Crystal, Symmetry, System, Method, Remark, Result, measured
MnPbF6 (manganese lead fluoride), P-1, same cell size and shape as MnSnF6, vdW-DF2, -, highest spin magnetic moment among all atomic sites 2.638 μB, -
CdNiC2O6, R-3, ε_biax = -2% in the (0001) plane, r2SCAN meta-GGA, -, highest spin magnetic moment among all atomic sites 1.706 μB; strain energy 6.262 meV per atom; mean in-plane stress (negative in compression) -4.970 GPa, -
Cs2NaFeCl6 double perovskite, Fm-3m, +0.75% shear strain between [001] and [110], mBEEF, -, highest spin magnetic moment among all atomic sites 4.044 μB; strain energy 0.053 meV per atom; stress in shear 0.089 GPa, "unstrained Cs2NaFeCl6 (Fm-3m): ordered moment 3.4 μB (for Fe, 1.5 K, neutron powder diffraction)"
CuSiO3 (copper metasilicate), Pmma, ε_biax = +1% in the (001) plane, PBEsol+SOC, not the ground state, highest spin magnetic moment among all atomic sites 0.635 μB; largest magnitude of the atomic orbital moment μ_L 0.067 μB, -